{"formula": "O4SiZr", "sg": "C2", "lab value": "O4SiZr (I41/amd): volume 10.90 Å³/atom (diffraction)", "xc": "PBE+U", "V/N [Å3/atom]": 16.6}
{"formula": "Co2RhRu2", "sg": "R3m", "case": "(11-20) surface, 7.8 Å slab", "xc": "DFT (r2SCAN)", "remark": "doubtful: it includes the strain energy of another functional's geometry", "surface energy per unit area [J/m^2]": 2.58}
{"formula": "anti-CdCl2-type Cs2O", "lab value": "a = 4.256, c = 18.99 Å (anti-CdCl2 type, single crystal, single-crystal X-ray diffraction)", "xc": "DFT (PBEsol)", "lattice parameter a [Å]": 4.125, "c-axis lattice parameter [Å]": 20.65}
{"formula": "Mo3S4Se4Ta", "sg": "P3m1", "case": "As_Se center (site 2 of 4), with 25% arsenic", "xc": "MS2", "remark": "doubtful: the average over energy may be far from the value at the Fermi level itself, and can even change the other way", "electronic density of states near the Fermi level (within about 0.4 eV) [states/eV per atom]": 0.393}
{"formula": "Ta6SnGe", "sg": "Pm-3", "case": "neutral Ge vacancy, 32-atom cell, from the pure elements", "xc": "PET-OMAD-S (machine-learned potential)", "energy of formation [eV]": 4.45}
{"formula": "ordered Sn0.2Ge0.2Si0.6", "sg": "R3m", "case": "Sb_Sn center (site 2 of 2), site fraction 1/6", "xc": "r2SCAN+rVV10+SOC", "remark": "doubtful", "electronic density of states near the Fermi level (within about 0.4 eV) [states/eV per atom]": 0.143}
{"formula": "ordered Hf0.5Ti0.5Si2", "sg": "F222", "case": "(110) surface, 6.4 Å slab", "xc": "DFT (PBEsol)", "work function φ [eV]": 4.09}
{"formula": "ordered InAl1.5Ga1.5NAs3", "sg": "C2", "xc": "DFT (PBE)", "V/N [Å3/atom]": 21.3}
{"formula": "VSe2", "case": "sheet, under +1.5% of biaxial strain in its plane", "xc": "DFT (PBEsol)", "remark": "not the ground state", "work function φ [eV]": 5.07}
{"formula": "IrRu", "sg": "R-3m", "case": "Fe_Ru center, site fraction 1/16", "xc": "DFT (PBEsol)", "energy of substitution [eV]": 0.06}
{"formula": "Pt2Mo-type VNi2", "sg": "Immm", "case": "Pt substituting for Ni, 25% Pt", "xc": "DFT (PBE)", "electronic density of states near the Fermi level (within about 0.4 eV) [states/eV per atom]": 0.795}
{"formula": "D019 Mg3Sn", "xc": "MACE-MPA-0 (machine-learned potential)", "modulus of rigidity (Hill average) [GPa]": 13.46, "Young's modulus (Voigt–Reuss–Hill average) [GPa]": 36.50, "elastic stiffness constant C11 [GPa]": 62.18, "elastic stiffness constant C12 [GPa]": 33.69, "elastic stiffness constant C13 [GPa]": 31.22, "elastic stiffness constant C33 [GPa]": 62.91}
{"formula": "GeSi2", "sg": "P-3m1", "case": "under +1% of biaxial strain in the (0001) plane ({111} on the underlying cubic axes)", "xc": "hybrid DFT (HSE06)", "calculated largest eigenvalue gap in the neighborhood of the Fermi level [eV]": 1.136, "calculated ε(lowest unoccupied) − ε(highest occupied) [eV]": 1.136}
{"formula": "B3N2P", "sg": "P3m1", "case": "Si_P center, site fraction 1/4", "xc": "PET-OMat-S (machine-learned potential)", "energy of substitution [eV]": 1.24}
{"formula": "ClK", "case": "(110) surface, 15.8 Å slab", "lab value": "ClK (Fm-3m): ionisation energy 8.72 eV (photoelectric threshold)", "xc": "DFT (r2SCAN)", "valence band maximum below the vacuum level [eV]": 6.07}
{"formula": "Al2As3Ga", "sg": "P3m1", "case": "(11-20) surface, 10.1 Å slab", "xc": "DFT (PBE)", "remark": "doubtful: it includes the strain energy of another functional's geometry", "surface energy per unit area [J/m^2]": 0.71}
{"formula": "orthorhombic SeSn", "sg": "Pnma", "case": "nanosheet, thickness of 2 layers", "lab value": "SeSn (orthorhombic (GeS-type, Pnma)): electron affinity 4.03 eV ((100) face, photoemission plus optical absorption)", "xc": "rev-vdW-DF2", "electron affinity χ [eV]": 3.71}
{"formula": "IrInBi", "sg": "F-43m", "case": "(110) surface, 9.1 Å film", "xc": "PW91", "remark": "doubtful: it includes the strain energy of another functional's geometry", "surface energy per unit area [J/m^2]": 0.71}
{"formula": "ordered Al0.75Ga0.25P", "sg": "P-43m", "xc": "DFT (PBE)", "remark": "doubtful: it includes the strain energy of another functional's geometry", "heat of formation [eV/atom]": -0.61}
{"formula": "ordered SnS1.5Se0.5", "sg": "P3m1", "case": "Va_S^{×} center (site 5 of 6), supercell of 36 atoms", "xc": "PBE0@PBE", "calculated largest eigenvalue gap in the neighborhood of the Fermi level [eV]": 1.771, "calculated ε(lowest unoccupied) − ε(highest occupied) [eV]": 1.771}
{"formula": "In2AlN3", "sg": "P3m1", "case": "neutral N vacancy (site 6 of 6), 48-atom cell", "xc": "DFT (r2SCAN)", "calculated largest eigenvalue gap in the neighborhood of the Fermi level [eV]": 0.744, "calculated ε(lowest unoccupied) − ε(highest occupied) [eV]": 0.000}
{"formula": "HfNbS4", "case": "neutral Hf vacancy in a sheet, under +1% of biaxial strain in its plane, 36-atom cell", "xc": "DFT-LDA", "calculated ε(lowest unoccupied) − ε(highest occupied) [eV]": 0.000}
{"formula": "La2Sb", "sg": "I4/mmm", "xc": "DFT (PBEsol)", "electronic density of states near the Fermi level (within about 0.4 eV) [states/eV per atom]": 1.149}
{"formula": "corundum-type In2O3", "sg": "R-3c", "case": "(0001) surface, 7.4 Å slab", "lab value": "In2O3 (Ia-3): ionisation energy 8.15 eV", "xc": "DFT (PBE)", "valence band maximum below the vacuum level [eV]": 6.59}
{"formula": "SiGe", "sg": "P-6m2", "case": "Sb substituting for Ge, under +0.8% of biaxial strain in the (0001) plane, 1 in 18", "xc": "SevenNet-l3i5 (machine-learned potential)", "energy of substitution [eV]": 0.55}
{"formula": "BaCdFP", "sg": "P4/nmm", "case": "(100) surface, 6.6 Å slab", "xc": "hybrid DFT (HSE06)", "calculated electronic band gap [eV]": 1.47}
{"formula": "ordered Hg0.5Zn0.25Cd0.25Te", "sg": "I-42m", "xc": "PBE+D3(BJ)", "remark": "doubtful: it includes the strain energy of another functional's geometry", "alloy formation enthalpy from the P-4m2 parent compounds HgZnTe2 and HgCdTe2 [meV/atom]": -1.678}
{"formula": "AsO14Sb3Si2", "sg": "P3", "xc": "DFT (PBEsol)", "me* [m₀]": 0.45}
{"formula": "CrF2", "sg": "P21/c", "case": "O_F center, 6.25% O doping, -1.2% biaxial strain in the (100) plane", "xc": "PBE0", "calculated largest eigenvalue gap in the neighborhood of the Fermi level [eV]": 2.392, "calculated ε(lowest unoccupied) − ε(highest occupied) [eV]": 2.392, "total spin moment ms of the cell [μB]": 31, "max. atomic spin moment ms [μB]": 3.111}
{"formula": "hcp Rh", "sg": "P63/mmc", "xc": "DFT (PBEsol)", "electronic density of states near the Fermi level (within about 0.2 eV) [states/eV per atom]": 1.587}
{"formula": "MoNbSe4", "sg": "Cm", "xc": "r2SCAN+D3(BJ)-ATM", "V/N [Å3/atom]": 21.3}
{"formula": "Ba2NbO6Y", "sg": "Fm-3m", "lab value": "volume 14.99 Å³/atom (diffraction)", "xc": "DFT (PBEsol)", "V/N [Å3/atom]": 14.9}